DFT results

- Ni1 Pt1 (space group Amm2, #38): MEAM (force field) volume per atom 13 Å^3/atom
- Ag1 Au3 Cu1 Sn3 (space group P3m1, #156): DFT-PBEsol heat of formation -0.1 eV/atom
- Cu4 S1 Te5 Zr2 (space group Cm, #8): GW (G0W0 from r²SCAN) theoretical band gap 0.6 eV
- Sb2 Se1 Sr4 (space group I4/mmm, #139): vdW-DF2 (remark: without LO-TO splitting) highest-frequency Γ mode without LO–TO splitting 249 cm^-1
- Co4 Rh1 S8 V1 (space group R3m, #160): DFT-PBEsol calculated density 5.232 g/cm³, nearest-neighbor distance averaged over all atoms 2.166 Å, a-axis length 6.725 Å, lattice parameter c 15.71 Å, Rh-site bond length averaged over the 4 nearest neighbours 2.166 Å
- S1 Se3 Zn4 (space group Pc, #7): DFT-PBEsol heat of formation -0.7 eV/atom
- Cu5 Ir1 (space group P4/mmm, #123): DFT-r2SCAN calculated density 11.73 g/cm³, nearest-neighbor distance averaged over all atoms 2.528 Å, a-axis length 2.615 Å, Ir-site bond length averaged over the 12 nearest neighbours 2.629 Å
- Pd1 Ta4 (space group I4/m, #87): PET-OMat-S (machine-learned potential) polycrystalline shear modulus in the Voigt-Reuss-Hill approximation 53.10 GPa, VRH Young's modulus 145.9 GPa, elastic stiffness coefficient c11 249.6 GPa, elastic stiffness coefficient c12 146.4 GPa, elastic stiffness coefficient c13 177.2 GPa, elastic stiffness coefficient c33 244.2 GPa
- Ge1 Ni3 Pd3 Si5 (space group P4mm, #99): DFT-r2SCAN DOS near EF (about ±0.4 eV) 0.279 states/eV per atom
- Hg1 Se4 Te2 Zn5 (space group P31m, #157): SevenNet-l3i5 (machine-learned potential) frequency of the lowest Γ-point optical mode (negative values denote imaginary frequencies) 37.59 cm^-1
- Zn3MgS4 (space group Cmmm): DFT-HSE06 volume per atom 17 Å^3/atom
- Nb1 S2 Se2 V1 (space group P-3m1, #164): rVV10 K0 42 GPa
- CuNi (space group Pmma), on the lattice of CuPt: DFT-HSE06 magnetic moment per atom 0.5 μ_B/atom
- Ga1 In3 N3 Sb1 (space group P3m1, #156), uniaxial strain ε = +1.5% along [0001]: DFT (LDA) DOS near EF (about ±0.2 eV) 0.192 states/eV per atom
- MnFe2Pt9 (space group P4/mmm): DFT-r2SCAN (remark: not the ground state) DOS near EF (about ±0.4 eV) 0.675 states/eV per atom, spin polarisation in the vicinity of the Fermi level -11.02 %, polycrystalline shear modulus in the Voigt-Reuss-Hill approximation 92.57 GPa, VRH Young's modulus 246.1 GPa, elastic stiffness coefficient c11 325.9 GPa, elastic stiffness coefficient c12 199.6 GPa
- BiSbS4 (space group P-1): GW (G0W0 from PBE) theoretical band gap 1.3 eV
- manganese(II) carbonate (space group P2/c, #13), ferromagnetic alignment: DFT-PBEsol volume per atom 10 Å^3/atom [experiment: MnCO3 (R-3c): volume = 10.28 Å³/atom (diffraction)]
- BaRu2SiP (space group I4mm): r²SCAN-L volume per atom 20 Å^3/atom
- alpha-lithium nitride, -2% isotropic strain within the (0001) plane: GW (G0W0 from PBE) theoretical Eg (direct) 2.009 eV
- Co3 Nb2 Ru1 (space group R-3m, #166), +3% isotropic strain within the (0001) plane: DFT-PBEsol theoretical band gap 0.0 eV
- double perovskite barium zinc tungstate: PBEsol+U volume per atom 13 Å^3/atom [experiment: volume = 13.37 Å³/atom (diffraction)]
- potassium cyanide (space group Cc, #9), under an applied pressure of 0.5 GPa: DFT-HSE06 theoretical Eg (direct) 6.974 eV
- sodium dimolybdate (space group P-1, #2): DFT-HSE06 (remark: without LO-TO splitting) highest-frequency Γ mode without LO–TO splitting 1020 cm^-1
- carbon dioxide-III (space group Cmce, #64), under an applied pressure of 2 GPa: HSE06+D3 a-axis length 5.229 Å, unit-cell edge length b 4.681 Å, lattice parameter c 6.316 Å, calculated density 1.891 g/cm³, nearest-neighbor distance averaged over all atoms 1.161 Å, distance from oxygen to the closest atom in its first coordination shell 1.161 Å [experiment: CO2 (cubic, Pa-3) at ambient pressure: density = 1.56 g/cm³ (194 K)]
- Al1 In1 Ti2 (space group P4/mmm, #123), +1.6% isotropic strain within the (100) plane: vdW-DF3-opt2 theoretical band gap 0.0 eV
- Al1 Nb1 Zn2 (space group P4/mmm, #123): DFT-r2SCAN volume per atom 15 Å^3/atom
- C10 Hg1 Mn2 O10 (space group P-1, #2): rVV10 (remark: doubtful) me* 3.81 mₑ
- β-manganese dioxide (space group P4_2/mnm, #136): LDA (VWN) DOS near EF (about ±0.2 eV) 0.327 states/eV per atom, maximum site-projected spin moment 2.235 Bohr magnetons [experiment: ordered moment = 2.34 μB (rutile, for Mn, neutron scattering)]
- Al5 Pd3 (space group Pmmm, #47), constrained to the Ag3Al5 lattice: DFT-r2SCAN DOS near EF (about ±0.2 eV) 0.316 states/eV per atom
- As1 Lu1 O1 V1 (space group Pmma, #51): r²SCAN+D3(BJ) volume per atom 18 Å^3/atom
- In6 P1 Sb5 (space group Pmm2, #25): PET-OMAD-S (machine-learned potential) (remark: without LO-TO splitting) highest-frequency Γ mode without LO–TO splitting 294 cm^-1
- In2Al2STe3 (space group P3m1): r²SCAN+D3(BJ) theoretical Eg (direct) 0.840 eV